Calculated properties

thorium oxyselenide in P4/nmm | DFT-r2SCAN | bulk elastic modulus 125 GPa
KCuHfS3 in Cmcm | DFT-r2SCAN | shear modulus μ 29.1 GPa | elastic modulus 71.9 GPa | Poisson's ratio 0.24 | mass density 4.90 g/cm³ | bulk modulus −V(∂P/∂V) 40.6 GPa | universal anisotropy 2.1
CH$_6$F$_6$N$_3$P in R$\bar{3}$m | r2SCAN+rVV10 | bulk elastic modulus 22 GPa
CoRuRh2 in Pmmm, 99Ru Mössbauer spectrum | DFT-r2SCAN | Ru IS vs. Ru metal -0.03 mm/s | Mössbauer quadrupole coupling of ruthenium 0.10 mm/s | electric field gradient V$_{zz}$ at Ru 1.29 ×10²¹ V/m² | η$_Q$(Ru) 0.32
phosgenite (lead chlorocarbonate) | DFT-HSE06 | calculated smallest direct band-gap energy E$_g$,dir 4.33 eV | calculated E$_g$^SOC 3.82 eV | calculated lowest direct bandgap including spin-orbit interaction 3.83 eV
AlMo$_6$Ti$_2$ in C2/m | DFT-r2SCAN | shear modulus μ 77.0 GPa | elastic modulus 206 GPa | Poisson's ratio 0.34 | mass density 8.25 g/cm³ | bulk modulus −V(∂P/∂V) 210 GPa | universal anisotropy 0.12
SrY3Se4 in Cmmm | r2SCAN+rVV10 | electric field gradient V$_{zz}$ at Sr 0.54 ×10²¹ V/m² | η$_Q$(Sr) 0.52 | absolute value of eQV_zz/h at the strontium nucleus 3.99 MHz | highest-frequency Sr NQR line 0.650 MHz
Ag$_6$Mg$_5$Zn in Immm | DFT-r2SCAN | average Bader volume of Mg 6.2 Å³ | average Bader volume of Ag 27.5 Å³ | average Bader volume of Zn 14.9 Å³
BrP$_5$Y$_6$ in C2/m | DFT-r2SCAN | electric field gradient V$_{zz}$ at Br -0.79 ×10²¹ V/m² | η$_Q$(Br) 0.55 | absolute value of eQV_zz/h at the bromine nucleus 5.87 MHz | highest-frequency Br NQR line 3.08 MHz
B$_5$F$_3$O$_7$Pb in Cmc2$_1$ | DFT-r2SCAN | Pugh ratio (K/G) 1.34 | v$_l$ 4.34 km/s | sound velocity v$_T$ (shear mode) 2.66 km/s | average sound velocity 2.93 km/s | T$_D$ 391 K | lower limit of lattice thermal conductivity 1.1 W m-1 K-1
HfLaN$_3$Nb in P2$_1$/m | DFT-r2SCAN | lanthanum 5d occupation number per atom 1.6 | band center ε_5d − E$_F$ of occupied La states -3.45 eV | lanthanum 4f occupation number per atom 0.3 | band center ε_4f − E$_F$ of occupied La states -2.49 eV | hafnium 5d occupation number per atom 2.1 | band center ε_5d − E$_F$ of occupied Hf states -3.74 eV
Ba$_2$O$_{10}$TeV$_2$ in Pbca | DFT-r2SCAN | electric field gradient V$_{zz}$ at Ba -4.30 ×10²¹ V/m² | η$_Q$(Ba) 0.92 | absolute value of eQV_zz/h at the barium nucleus 24.5 MHz | highest-frequency Ba NQR line 13.9 MHz | electric field gradient V$_{zz}$ at V -4.07 ×10²¹ V/m² | η$_Q$(V) 0.83
GaHf$_2$Rh$_3$ in P$\bar{3}$m1 | DFT-r2SCAN | average Bader volume of Hf 12.5 Å³ | average Bader volume of Rh 19.3 Å³ | average Bader volume of Ga 13.5 Å³
CeNiRu2B2 in Cmmm | DFT-r2SCAN | color coordinate L* 79 | CIELAB a* (+ red, − green) 1 | CIE 1976 b* coordinate 0.00 | CIELAB chroma 1
K3Na2ReO6 in C2/m | r2SCAN shifted to the HSE06 gap | direct optical absorption onset E$_{onset}$ at 1 μm⁻¹ 3.96 eV | calculated excess of the optical onset over the energy gap 0.29 eV | direct optical absorption onset E$_{onset}$ at 10 μm⁻¹ 4.29 eV | α at 589 nm (direct transitions only) 0.00 per μm | ideal solar cell efficiency for a 0.5 μm thick absorber with direct absorption only 0.1 %
Fe$_2$Ni$_2$Pd$_2$Pt in C2/m | DFT-r2SCAN | Fe-site μ$_{spin}$ magnitude (incl. SOC) 3.30 Bohr magnetons | Ni-site μ$_{spin}$ magnitude (incl. SOC) 0.84 Bohr magnetons | Pd-site μ$_{spin}$ magnitude (incl. SOC) 0.30 Bohr magnetons | Pt-site μ$_{spin}$ magnitude (incl. SOC) 0.39 Bohr magnetons | total spin mag. moment incl. SO coupling 8.88 μB per formula unit
O$_2$RbSc in P6$_3$/mmc | DFT-r2SCAN | average Bader volume of Rb 20.4 Å³ | average Bader volume of Sc 8.7 Å³ | average Bader volume of O 14.7 Å³
MnRu$_5$ in P$\bar{6}$2m | DFT-r2SCAN | calculated energy band gap 0.0 eV
LiPu$_2$S$_3$ in Immm | DFT-r2SCAN | mean atomic volume 22 Å³ per atom
CaMgIn in P-62m | DFT-r2SCAN | ρλ product along the least favorable axis 162 ×10⁻¹⁶ Ω m²
Ag$_{10}$Al$_2$Ca in Fmmm | DFT-r2SCAN | C$_{abs}$/V of a small sphere in water (400–700 nm) 21 μm²/μm³ | C$_{abs}$/V of a small sphere in water (700–1350 nm) 2.5 μm²/μm³
Cl$_6$GePmTl in P$\bar{3}$1c | r2SCAN+rVV10 | electron DOS effective mass 5.6 m_0 | 300 K effective density of conduction-band states N$_C$ 3.3e+20 cm^-3 | energy distance from the lowest conduction band to the next 0.00 eV | effective hole mass 1.2 m_0 | effective hole mass for density of states calculations 1.1 m_0 | valence band effective density of states N$_v$ at 300 K 2.9e+19 cm^-3
Ag$_2$Cl$_8$NaNp in P$\bar{1}$ | r2SCAN+rVV10 | Ag-site μ$_{spin}$ magnitude (incl. SOC) 0.18 Bohr magnetons | Np-site μ$_{spin}$ magnitude (incl. SOC) 2.60 Bohr magnetons | total spin mag. moment incl. SO coupling 1.89 μB per formula unit
NiO$_{12}$P$_3$Ti$_2$ in R$\bar{3}$c | r2SCAN+U | Ni magnetic moment 1.77 Bohr magnetons | Ti magnetic moment 0.38 Bohr magnetons
ordered Sr$_{0.5}$Ca$_{0.5}$Au$_5$ in Pmmm | DFT-r2SCAN | real part of the dielectric constant at a wavelength of 633 nm -4.8 | imaginary part of the relative permittivity at 633 nm 13
CGe$_2$Sc$_2$Ti$_2$ in I4/mmm | DFT-r2SCAN | d$_{NN}$(Ti–C) 2.05 Å | d$_{NN}$(Sc–C) 2.32 Å | d$_{NN}$(Ti–Ge) 2.80 Å
P$_6$TiY$_5$ in C2/m | DFT-r2SCAN | avg. Im ε$_{inter}$ for λ from 800 to 2500 nm 7.1
RhSb$_2$Ti$_6$ in P$\bar{6}$2m | DFT-r2SCAN | ρλ product along the least favorable axis 47.1 ×10⁻¹⁶ Ω m²
CdCu$_2$S$_2$Se$_2$Sn in Fmm2 | DFT-r2SCAN | C11 113 GPa | C12 34.6 GPa | C13 54.4 GPa | C22 103 GPa | C23 56.2 GPa | C33 84.1 GPa
Ba$_5$Ni$_2$ in C2/c | DFT-r2SCAN | Ba 5d PDOS at E$_F$ (states/eV/Ba atom) 0.82 | Ni 3d PDOS at E$_F$ (states/eV/Ni atom) 0.23
CoGe$_2$Ni$_9$ in P4/mmm | DFT-r2SCAN | electric field gradient V$_{zz}$ at Co -5.34 ×10²¹ V/m² | η$_Q$(Co) 0.00 | absolute value of eQV_zz/h at the cobalt nucleus 54.3 MHz | highest-frequency Co NQR line 11.6 MHz | electric field gradient V$_{zz}$ at Ge 0.46 ×10²¹ V/m² | η$_Q$(Ge) 0.00
α-lithium aluminum hexahydride | DFT-r2SCAN | bulk elastic modulus 37 GPa; vs measured: bulk modulus 32 GPa (powder, synchrotron X-ray diffraction in a diamond anvil cell)